When Co2NiPtSi8 (I4/mmm) is calculated with PBEsol, the calculated band gap is 0.00 eV. We ran PBE on a film with its surfaces parallel to the (110) planes of NiPt (about 8 Å thick ({100} on the underlying cubic axes), with Au for the outermost Pt) and found that its calculated band gap is 0.00 eV. We ran HSE06@PBE on a freestanding sheet of BN (Fmm2) (3 layers) and found that its calculated band gap is 5.12 eV. In the lab, BN (hexagonal, P63/mmc) shows a band gap of 5.9 eV (monolayer, 298 K, approximate value). When Li2O (Fm-3m) is calculated with r2SCAN, the calculated band gap is 5.73 eV. Experimentally, Li2O (Fm-3m) has a band gap of 8.0 eV (single crystal). We ran HSE06@PBE on a (100)-oriented β-AlGaO3 surface (C2/m) (17.7 Å film) and found that its calculated band gap is 4.76 eV. In experiments on AlGaO3 (alloy, R-3c), the band gap is 6.45 eV (film, XPS energy-loss onset). We ran optB86b-vdW on Ca2N (R-3m) and found that its calculated band gap is 0.00 eV. We ran PBE on a freestanding sheet of PbO (P4/nmm) (4 layers) and found that its calculated band gap is 1.51 eV. Experiment gives bulk PbO (litharge (α, tetragonal), P4/nmm) a band gap of 1.9 eV. We ran r2SCAN on a (111)-oriented face-centered cubic Ru surface (6.5 Å film) and found that its calculated band gap is 0.00 eV. In the lab, bulk Ru (phase not stated) shows a band gap of 0 eV (a metal, no gap). When ordered Si0.25Ge0.75O2 (C2) is calculated with revPBE, the calculated band gap is 3.76 eV. When a (010)-oriented CaBAs surface (C2/m) (5.3 Å film) is calculated with r2SCAN, the calculated band gap is 0.00 eV. When a (311)-oriented cubic SrF2 surface (Fm-3m) (8.8 Å film) is calculated with LDA, the calculated band gap is 5.13 eV. We ran HSE06@PBE on ordered Ge0.5Si0.5O2 (C222_1) and found that its calculated band gap is 6.12 eV. We ran HSE06 on InAlPAs (R3m) and found that its calculated band gap is 2.14 eV. We ran PBE+U on a (0001)-oriented InCu3O2 surface (R-3m) (9.8 Å film) and found that its calculated band gap is 0.57 eV. We ran PBE on a (110)-oriented PtInGa surface (F-43m) (10.9 Å film) and found that its calculated band gap is 0.00 eV. We ran HSE06@PBE on a freestanding sheet of ordered Sn0.25Ge0.75Se and found that its calculated band gap is 1.48 eV. We ran LDA on a freestanding sheet of PbGePBr (Pmn2_1) (2 layers) and found that its calculated band gap is 0.52 eV. When zinc blende AlN is calculated with HSE06@PBE, the calculated band gap is 4.61 eV. Experimentally, it has a band gap of 5.4 eV (zincblende, 298 K). We ran PBE on ordered Zr0.5Ti0.5O2 (P2/c) and found that its calculated band gap is 2.84 eV. In experiments on Zr0.5Ti0.5O2 (alloy, Pbcn), the band gap is 3.65 eV (diffuse reflectance at room temperature). We ran HSE06@PBE on a (100)-oriented BCT-ZnO surface (8.3 Å film) and found that its calculated band gap is 2.91 eV. Experimentally, bulk ZnO (phase not stated) has a band gap of 3.37 eV (direct, bulk, approximate). When a (001)-oriented B11 TiCu surface (5.9 Å film) is calculated with LDA, the calculated band gap is 0.00 eV. We ran PBEsol on a (010)-oriented TiNbAl4 surface (Amm2) (7.8 Å film) and found that its calculated band gap is 0.00 eV. When a (010)-oriented ZrPtGe2 surface (Pmn2_1) (18.6 Å film) is calculated with PBEsol, the calculated band gap is 0.00 eV. We ran PBE0@PBE on In2Al3GaN6 (Cm) and found that its calculated band gap is 3.10 eV.